Computed values

| crystal | symmetry | system | method | remark | calculated VBM–CBM gap [eV] | experiment |
|---|---|---|---|---|---|---|
| trigonal tin lead silicide Sn₃Pb₃Si₂ | P3m1 | - | PW91 | - | 0.0 | - |
| orthorhombic tungsten titanium oxide WTiO₄ | Pmmm | -1.5% biaxial strain in the (100) plane | DFT (PBEsol) | - | 0.0 | - |
| 6H-carborundum | - | +1% biaxial strain in the (10-10) plane | HSE06@PBE | - | 2.8 | unstrained SiC (6H, P63mc): band gap 3.0 eV (indirect) |
| monoclinic Hf₂Si₂SO₇ | Cm | - | DFT (PBEsol) | - | 3.3 | - |
| MgCaCl4 | - | sheet | PBE+D3 | - | 5.7 | - |
| monoclinic scandium indium nitride Sc₅In₂N₇ | C2/m | - | DFT (r2SCAN) | - | 1.3 | - |
| orthorhombic Ca-Hf-Co-Ni compound CaHfCo₅Ni₅ | Cmm2 | - | DFT-LDA | - | 0.0 | - |
| rhombohedral bismuth iron aluminum oxide Bi₂FeAlO₆ | R3 | +3% uniaxial strain along [0001], other dimensions held | SCAN | - | 1.9 | - |
| alpha-quartz germanium(IV) oxide | P3₂21 | - | WC | - | 3.4 | band gap 6.6 eV (hexagonal, quartz type) |
| trigonal GaAlNAs | P3m1 | -2.4% biaxial strain in the (0001) plane | RPBE | - | 0.0 | - |
| trigonal HgZn₃S₂Se₂ | P3m1 | - | HSE06@PBE | - | 1.8 | - |
| Sr3ZrHfTiO9 | Amm2 | at 10 GPa | DFT-LDA | - | 2.6 | - |
| tetragonal thallium gallium ditelluride | I4/mcm | -4.5% uniaxial strain along [001] | DFT (PBEsol) | - | 0.1 | unstrained TlGaTe2 (I4/mcm): band gap 0.84 eV (thermal gap from electrical transport) |
| cubic niobium nickel silicide NbNiSi | F4̄3m | at 3 GPa | DFT-LDA | - | 0.0 | - |
| monoclinic ordered Si₀.₅Ge₀.₅ | Cm | +1.5% shear strain between [010] and [001] | optB88-vdW | - | 0.5 | Si0.5Ge0.5 (alloy, amorphous): optical gap 1.45 eV (film, hydrogenated a-Si,Ge:H, about 50 at.% Ge, glow discharge, Tauc plot) |
| trigonal Sn₃S₄Se₂ | P3m1 | +3.6% biaxial strain in the (0001) plane, other dimensions held | HSE06@PBE | - | 1.4 | - |
| rhombohedral hafnium zirconium aluminum nitride HfZr₂Al₂N₅ | R3̄m | on the lattice of HfZr2V2N5 | rSCAN | - | 0.0 | - |
| hexagonal ordered W₀.₅Mo₀.₅S₂ | P6̄m2 | at 1.5 GPa | TPSS | - | 0.7 | W0.5Mo0.5S2 (alloy, P63/mmc) at ambient pressure: band gap 1.4 eV (photoluminescence at ambient conditions) |
| hexagonal barium metatitanate | P6₃/mmc | -1% uniaxial strain along [1-100] | HSE06+D3(BJ)-ATM | - | 3.3 | unstrained BaTiO3 (tetragonal, P4mm): band gap 3.3 eV |
| trigonal ordered Ge₀.₂₅Si₀.₇₅ | P3m1 | - | PBE0@PBE | - | 1.6 | - |
| cubic calcium rhodium oxide CaRh₂O₄ | Fd3̄m | +3% uniaxial strain along [111] | DFT (PBE) | - | 1.1 | - |
| orthorhombic Ba₃B₂As₄ | P2₁2₁2₁ | +2% biaxial strain in the (010) plane | HSE06@PBE | - | 2.1 | - |
| tetragonal Li₄SrTe₂Br₂ | P4/mmm | on the lattice of Li4SrSe2Br2 | DFT (PBE) | - | 2.5 | - |
| quartz (silicon(IV) oxide) | P3₂21 | +0.5% biaxial strain in the (0001) plane | hybrid DFT (HSE06) | - | 7.7 | unstrained SiO2 (quartz, P3121): band gap 9.0 eV (approximate) |
| TaNbCN | Pm | -3% uniaxial strain along [100] | DFT (PBE) | - | 0.0 | - |
| orthorhombic strontium hafnium zirconium oxide Sr₂HfZrO₆ | Amm2 | - | DFT (r2SCAN) | - | 4.1 | - |
| trigonal SnSi₅C₆ | P3m1 | -3% uniaxial strain along [1-100] | DFT (PBEsol) | doubtful: the gap is so narrow that the bands may be crossed or inverted | 0.1 | - |
| rhombohedral sodium hafnium chloride Na₂Hf₃Cl₈ | R3m | +4.5% biaxial strain in the (11-20) plane | PBE0@PBE | - | 1.5 | - |
| zirconium disulphide | - | sheet, +1.5% uniaxial strain along a shortest lattice vector | hybrid DFT (HSE06) | - | 1.9 | - |
| cuprite red copper oxide | - | - | hybrid DFT (HSE06) | - | 1.9 | band gap 2.0 eV (bulk) |
| tetragonal titanium vanadium oxide TiVO₄ | I4̄m2 | +1% uniaxial strain along [001] | PBE+U | - | 0.0 | - |
| orthorhombic indium gallium aluminum antimonide InGaAl₂Sb₄ | Pmm2 | - | DFT (PBEsol) | - | 0.4 | - |